First-principles data

At the r2SCAN+D3(BJ) level, Zn4SbP3I4 (space group Cm) shows an a-axis length of 8.438 Å, a length of lattice vector b of 7.715 Å, a unit-cell parameter c of 10.68 Å, a ρ of 4.794 g/cm3, a nearest-neighbor distance averaged over all atoms of 2.440 Å and a β angle of the conventional unit cell of 101.4 deg. At the N12 level, LiIn3P2Te2 (space group P-4m2) shows a bulk modulus B of 41 GPa. At the PBEsol+DMFT level, Sr$_3$V$_2$Se$_7$ (space group I4/mmm) (P = 1.5 GPa) shows a largest long-lived d-shell local moment in the paramagnetic state of 1.077 μ_B, a max. d-shell μ$_{inst}$ of 2.027 μ_B and a quasiparticle mass enhancement 1/Z of 1.924. At the r²SCAN level, Mg$_2$ZrAu$_2$Ga$_2$ (space group R$\bar{3}$m) shows an average volume per atom of 19 A^3/atom. At the GGA-PBEsol level, MnFe$_4$Co$_4$Ni (space group P4mm) (-1.5% [110] uniaxial strain) shows an a-axis length of 2.433 Å, a unit-cell parameter c of 17.41 Å, a ρ of 9.231 g/cm3, a nearest-neighbor distance averaged over all atoms of 2.413 Å, a minimum distance from Ni to its nearest neighbors of 2.433 Å and a longest Ni–neighbour distance in the first coordination sphere of 2.507 Å. At the TM level, Cu$_5$Co$_7$ (space group P3m1) shows a calculated bandgap of 0.0 eV. According to vdW-DF-C09, HfW$_4$Se$_{10}$ (space group P$\bar{3}$m1) (remark: doubtful: it includes the strain energy of another functional's geometry) has a formation enthalpy of -0.4 eV per atom. Measurements on LaLuO3 (Pnma) find an optical gap of 5.6 eV (at an unstated temperature, on a single crystal). At the HSE06@PBE level, lanthanum lutetium oxide (space group Pnma) ((100)-plane biaxial strain: -3.6%, cell clamped out of plane) (remark: doubtful: a single step from semilocal orbitals may not be sound here) shows a calculated E$_g$ (direct) of 7.512 eV. According to HSE, CePd2Al3In5 (space group #8) (+1.5% isotropic strain within the (100) plane) has a calculated bandgap of 0.0 eV. At the r²SCAN level, ordered Zr$_{0.5}$Ti$_{1.5}$B (space group P$\bar{1}$) shows a density of states N(E) averaged over approximately E$_F$ ± 0.4 eV of 0.690 states/eV per atom and a ΔE vs. Cm order of -28.70 meV atom⁻¹. When unstrained HfO2 (P21/c) is measured, the volume is 11.53 Å³/atom (diffraction). According to r²SCAN, cotunnite hafnium(IV) oxide (space group Pnma) (+2% [010] uniaxial strain) has an average volume per atom of 10 A^3/atom. At the PET-MAD-S 1.6 (machine-learned potential) level, Nb$_4$GaC$_2$ (space group R$\bar{3}$m) (+2% [11$\bar{2}$0] uniaxial strain) shows a total energy per atom referenced to zero strain of 4.100 meV atom⁻¹ and a uniaxial stress σ (positive in tension) of 4.700 GPa. At the HSE level, Nb$_3$Zn$_2$ (space group I4/mmm) (lattice parameters set to Nb$_3$Au$_2$ values) shows a calculated bandgap of 0.0 eV. According to MACE-MPA-0 (machine-learned potential), Hf$_4$CdC$_2$As (space group P$\bar{6}$m2) (remark: without LO-TO splitting) has a top zone-centre optical mode of 412 cm⁻¹. According to r2SCAN+D3(BJ), Rb$_2$NaNF$_6$ (space group Fm$\bar{3}$m) (lattice parameters set to Cs$_2$NaNF$_6$ values) (remark: doubtful) has a m$_h$* (harmonic average over directions) of 7.175 mₑ. At the GGA-PBEsol level, MnCoAl (space group I4mm) (remark: without LO-TO splitting) shows a top zone-centre optical mode of 356 cm⁻¹. According to GGA-PBEsol, CmPd3 (space group Pm-3m) (+1.5% uniaxial strain along [110]) has a density of states N(E) averaged over approximately E$_F$ ± 0.4 eV of 0.603 states/eV per atom, a largest local spin magnetic moment μ$_{spin}$ of 6.611 μ_B, a total energy per atom referenced to zero strain of 1.787 meV atom⁻¹ and a uniaxial stress σ (positive in tension) of 2.203 GPa. According to WC, an isolated sheet of cadmium diiodide has a m$_h$* (harmonic average over directions) of 0.799 mₑ. According to HSE, Sr$_2$VNbO$_6$ (space group C2/m) (spin polarisation off) (remark: doubtful: it includes the strain energy of another functional's geometry) has an energy difference E − E$_{FM}$ (reference initialized as FM) of 1322 meV per V atom. According to r²SCAN, Li2LaYS4 (space group I-4m2) has a formation enthalpy of -2.1 eV per atom. According to SevenNet-0 (machine-learned potential), CaBi$_2$GeO$_6$ (space group R3) has a bulk modulus B of 83 GPa. At the HSE level, Ba2Y2O5 (space group P21/c) (on the lattice of Ba2Bi2O5) (remark: doubtful: a control may not isolate what it is meant to, or may not be quite as described) shows a calculated E$_g$ (direct) of 4.520 eV and a median optical transition energy of 8.975 eV. According to r²SCAN, Zn$_2$Al$_3$ (space group P$\bar{3}$m1) (lattice parameters set to Au$_2$Al$_3$ values) has a nearest-neighbor distance averaged over all atoms of 2.609 Å and an average distance from the Zn site to its 8 nearest neighbors of 2.683 Å. According to PET-OMat-S+D3(BJ) (machine-learned potential), KHI2 (space group R-3m) has an average volume per atom of 45 A^3/atom. According to TASK, Cr$_3$Ge (space group Fm$\bar{3}$m) (ε$_{biax}$ = -1% in the (111) plane) has a density of states N(E) averaged over approximately E$_F$ ± 0.2 eV of 0.683 states/eV per atom, a mean Fermi velocity ⟨v$_F$⟩ of 2.964 10⁵ m/s, a spin polarisation in the vicinity of the Fermi level of -21.92 % and a largest local spin magnetic moment μ$_{spin}$ of 3.187 μ_B. According to r²SCAN, PbSi$_3$C$_2$Ge$_2$ (space group P$\bar{4}$m2) has an average volume per atom of 17 A^3/atom. At the vdW-DF-cx level, ordered Cd$_{0.6}$Zn$_{0.4}$Se$_{0.6}$Te$_{0.4}$ (space group Cm) (-0.75% [100] uniaxial strain) shows a calculated bandgap of 0.5 eV. According to DSH, ordered MgSn$_{0.5}$Si$_{0.5}$N$_2$ (space group I$\bar{4}$2m) (+1% [001] uniaxial strain) has a lowest photon energy hν with α ≥ 10 μm⁻¹ of 4.732 eV, a R at 589 nm of 13.04 %, a refractive index n (λ = 589 nm) of 2.130, a k at 589 nm of 0.000, a refractive index n (λ = 193 nm) of 2.820 and a k at 193 nm of 0.775. At the HSE level, fergusonite lutetium orthoniobate shows a calculated E$_g$ (direct) of 5.401 eV and a median optical transition energy of 10.04 eV. At the r²SCAN level, La2FeScSe6 (space group Fm-3m) (at 1 GPa) shows a magnetic moment per atom of 0.1 μ_B/atom. At the r²SCAN level, Li$_8$Cu (space group I4/mmm) (remark: doubtful) shows a unit-cell parameter c of 4.139 Å and a longest Cu–neighbour distance in the first coordination sphere of 2.822 Å. At the r²SCAN level, Zn$_3$S$_2$Se (space group P$\bar{4}$m2) shows an average volume per atom of 21 A^3/atom.